First-principles data

In the lab, unstrained ZnAl2O4 (Fd-3m) shows a volume of 9.44 Å³/atom (diffraction). When zinc aluminate spinel ((001) plane strained biaxially by -1.2%) is calculated with rigid-ion Morse (force field), the volume is 9.2 Å³ per atom.

In the lab, PdO (P42/mmc) shows a formation enthalpy of -118.6 kJ/mol (298 K, static methods). We ran revPBE on palladinite (palladium(II) oxide) (remark: doubtful: it includes the strain energy of another functional's geometry) and found that its formation energy is -0.26 eV per atom.

We ran PET-OMAD-S (machine-learned potential) on trigonal InGaBAs3 (#156) and found that its lowest optical phonon at the zone centre (negative if imaginary) is 43.81 cm⁻¹.

We ran PBE on monoclinic Ti2NbMoS8 (#12) ((100) plane strained biaxially by -0.5%) and found that its density of states within about 0.4 eV of the Fermi level is 0.472 states/eV per atom.

When monoclinic Sc2InAl2N5 (#15) is calculated with r²SCAN, the mean electron effective mass is 0.48 electron masses.

We ran PBEsol+U on HfZrO4 (P-4m2) (on the lattice of HfTiO4) and found that its calculated band gap is 4.24 eV.

When monoclinic Cd3Ga2SnO8 (#8) is calculated with LDA, the shortest distance from Cd to its first shell of neighbours is 2.120 Å and the longest distance from Cd to its first shell of neighbours is 2.728 Å.

When trigonal RuIr2Si6 (#164) is calculated with r²SCAN, the density is 7.958 g/cm³, the mean distance to the nearest neighbour is 2.441 Å, the lattice constant a is 3.985 Å, the lattice constant c is 9.925 Å and the mean distance from the Ir site to its 8 nearest neighbours is 2.458 Å.

When rhombohedral ordered Zr0.4Ti0.6N (#166) ((0001) plane strained biaxially by +0.5%) is calculated with PET-MAD-S 1.6 (machine-learned potential), the energy relative to the unstrained cell is 0.648 meV/atom and the mean in-plane stress, positive in tension is 1.930 GPa.

When Nb4AlC3 MAX phase (uniaxial strain ∥ [1-100]: +0.75%) is calculated with PBEsol, the density of states within about 0.4 eV of the Fermi level is 0.289 states/eV per atom, the energy relative to the unstrained cell is 0.795 meV/atom and the uniaxial stress, positive in tension is 2.791 GPa.

When fluorite-type cobalt disilicide (#225) ((001) plane strained biaxially by -0.75%) is calculated with GFN1-xTB (tight binding), the lowest optical phonon at the zone centre (negative if imaginary) is 297.3 cm⁻¹.

Experiment gives Cu (Fm-3m) a volume of 11.81 Å³/atom (diffraction). We ran PBE on Cu (Fm-3m) and found that its volume is 12.1 Å³ per atom.